At the PET-MAD-S 1.6 (machine-learned potential) level, HfLi<sub>8</sub>O<sub>6</sub> in R-3, No. 148 (at 9 gigapascals) shows a volume per atom of 8.1 Å3/atom.
At the PET-OMat-S (machine-learned potential) level, B1 titanium carbide shows a volume per atom of 10.2 Å3/atom. In experiments on TiC (Fm-3m), the volume is 10.13 Å³/atom (diffraction).
At the rev-vdW-DF2 level, germanium monoxide in Pbcm, No. 57 shows a volume per atom of 15.2 Å3/atom.
At the PET-MAD-S 1.6 (machine-learned potential) level, cubic Sn<sub>2</sub>K<sub>2</sub>O<sub>3</sub> ((111) plane strained biaxially by -0.8%) shows a volume per atom of 20.6 Å3/atom. When unstrained Sn2K2O3 (R-3m) is measured, the volume is 21.28 Å³/atom (diffraction).
At the PBE level, Ge5Si11 in Pm (-1% biaxial strain in the (010) plane) shows a volume per atom of 21.0 Å3/atom.
At the PBE+U level, MnCoV4O8 in I-4 shows a volume per atom of 11.4 Å3/atom.
At the vdW-DF-C09 level, TaLi<sub>2</sub>SbO<sub>6</sub> in R3, No. 146 shows a volume per atom of 10.6 Å3/atom.
At the PBEsol level, cadmium tin arsenide in P-4m2, No. 115 shows a volume per atom of 28.0 Å3/atom.
According to LDA, Bi<sub>2</sub>SbS<sub>3</sub> in P3m1, No. 156 has a volume per atom of 25.1 Å3/atom.
At the PBEsol level, FeCo4Ni3 in P-4m2 shows a volume per atom of 10.5 Å3/atom.
According to LDA, TaRuAgCo in Pmmm has a volume per atom of 13.8 Å3/atom.
At the r²SCAN level, HZO in Cmmm, No. 65 (at 12 gigapascals) shows a volume per atom of 12.0 Å3/atom.
According to WC, NbScSr<sub>2</sub>O<sub>6</sub> in Amm2, No. 38 ((010) plane strained biaxially by +1.5%) has a volume per atom of 13.5 Å3/atom.
At the PBEsol level, PbHf3C3Sn in P3m1 (at 6 GPa) shows a volume per atom of 17.7 Å3/atom.
According to GFN1-xTB (tight binding), GaAl2P3 in Cm has a volume per atom of 21.8 Å3/atom.
According to PBE, GeCO4 in C2 has a volume per atom of 14.5 Å3/atom.
According to PET-OMat-S (machine-learned potential), WNbSi<sub>2</sub> in Pmmm, No. 47 (at 3 gigapascals) has a volume per atom of 15.0 Å3/atom.
According to PBEsol, TiZrSi<sub>4</sub> in Amm2, No. 38 ((001) plane strained biaxially by +2%) has a volume per atom of 15.5 Å3/atom.
At the Stillinger-Weber (force field) level, Zn<sub>5</sub>S<sub>3</sub>Se<sub>2</sub> in R3m, No. 160 (+2% [1-100] uniaxial strain) shows a volume per atom of 21.2 Å3/atom.
At the PBE+D3(BJ) level, Sn<sub>2</sub>Se<sub>3</sub>S in Cm, No. 8 shows a volume per atom of 24.8 Å3/atom.
According to PBE, Sr2HfSnO6 in P4/mmm has a volume per atom of 14.1 Å3/atom.
At the PBE+D3(BJ) level, GaInSeS in P3m1, No. 156 (at 3 gigapascals) shows a volume per atom of 23.5 Å3/atom.
According to rSCAN, Sn<sub>2</sub>ZrPb<sub>3</sub>O<sub>9</sub> in P4/mmm, No. 123 (remark: doubtful: the cell isn't fully relaxed) has a volume per atom of 13.7 Å3/atom.
At the GFN1-xTB (tight binding) level, Ge5C in I-4m2 shows a volume per atom of 20.2 Å3/atom.